Compound	Space group	System	lab value	Method	Remark	Result
FeCoPt4Ni6	#71	-	-	PET-OMat-S (machine-learned potential)	-	shear modulus (Hill average) 88.66 GPa; Young's modulus (Hill average) 227.6 GPa; highest zone-centre vibration of the computed cell 247.1 cm⁻¹; energy of mixing from FePt5Ni6 and FeCo5Ni6 in the Immm structure -14.89 meV/atom; Poisson's ratio (Hill average) 0.283; longitudinal speed of sound in a polycrystal 4.635 km/s
ScZrTi2P2	I4mm	(100) surface, 3.7 Å film	-	r²SCAN	-	surface energy 2.0 J/m2
Zn3V2O8	Cmce	H substituting for O (4-fold site), 1 in 16	undoped Zn3V2O8 (Cmce): band gap 2.96 eV (powder, UV-vis absorption edge with integrating sphere)	HSE06	-	calculated widest gap near the Fermi level 2.497 eV; calculated gap between filled and empty levels 1.752 eV; net spin moment of the cell 1 μB; largest spin moment on one atom 0.797 μB
L12 Ni3Sn	Pm-3m	Ge substituting for Sn, 1 in 8	-	TM	-	substitution energy -0.2 eV
NaCdPS4	I-4	-	-	LDA	-	hole mass (harmonic mean over directions) 1.566 m_e
Sc6As3SeS2	#12	Sc_As^0 (site 2 of 2), cell size N_atoms = 36	-	PBEsol	-	density of states within about 0.4 eV of the Fermi level 0.502 states/eV per atom
Hf2Ti2Se5Te3	#6	-	-	optPBE-vdW	-	calculated band gap 0.0 eV
Al5NP4	#82	P_Al^0 (next to 4 P), cell size N_atoms = 30	-	PBEsol	doubtful	net spin moment of the cell 0.468 μB; largest spin moment on one atom 0.040 μB
SrPdAs	#194	(11-20) surface plane, film thickness 8.5 Å	-	BLYP	doubtful: it includes the strain energy of another functional's geometry	surface energy 0.7 J/m2
Ca2Ir3AuGe4	P-4m2	neutral Ca vacancy, 40-atom cell, from the pure elements	-	HSE06	doubtful: it includes the strain energy of another functional's geometry	formation energy 3.5 eV
Ti4GeC2P	#187	V_C^0, cell size N_atoms = 32	-	PBEsol	-	density of states within about 0.4 eV of the Fermi level 0.472 states/eV per atom
BaYIn2	#123	(110) surface plane, film thickness 8.3 Å	-	PBEsol	-	surface energy 0.7 J/m2